Hf3NbC4 in P4/mmm, No. 123, on the lattice of Hf3ZrC4 by HSE06 => density of states within about 0.2 eV of the Fermi level 0.214 states/eV per atom
MgCeSn in I4/mmm, No. 139, +3% biaxial strain in the (100) plane by HSE06 => density of states within about 0.2 eV of the Fermi level 0.310 states/eV per atom, spin polarisation near the Fermi level 18.75 %, largest spin moment on one atom 1.054 μB, energy relative to the unstrained cell 14.75 meV/atom, mean in-plane stress, positive in tension 2.740 GPa; vs experiment: unstrained MgCeSn (Pnma): ordered moment = 1.45 μB (for Ce, 2 K, neutron powder diffraction)
NbMoSi4 in C2/m, No. 12, at 3 GPa by r²SCAN+D3(BJ) => density of states within about 0.2 eV of the Fermi level 0.258 states/eV per atom
zeta′-Au5Sn, at 5 GPa by HSE06 => density of states within about 0.2 eV of the Fermi level 0.203 states/eV per atom
HgPb2ZnTe4 in C2/m, No. 12 by LDA => density of states within about 0.2 eV of the Fermi level 0.270 states/eV per atom
AuIn in P63/mmc by LAK => density of states within about 0.2 eV of the Fermi level 0.419 states/eV per atom, mean Fermi velocity 10.28 10⁵ m/s
Zr6NiGa2 in P-62m, No. 189 by HSE06 (remark: doubtful: the k-mesh, or the interpolation on it, may be too coarse) => density of states within about 0.2 eV of the Fermi level 0.895 states/eV per atom
MgAg5 in P-62m, No. 189 by HSEsol => density of states within about 0.2 eV of the Fermi level 0.246 states/eV per atom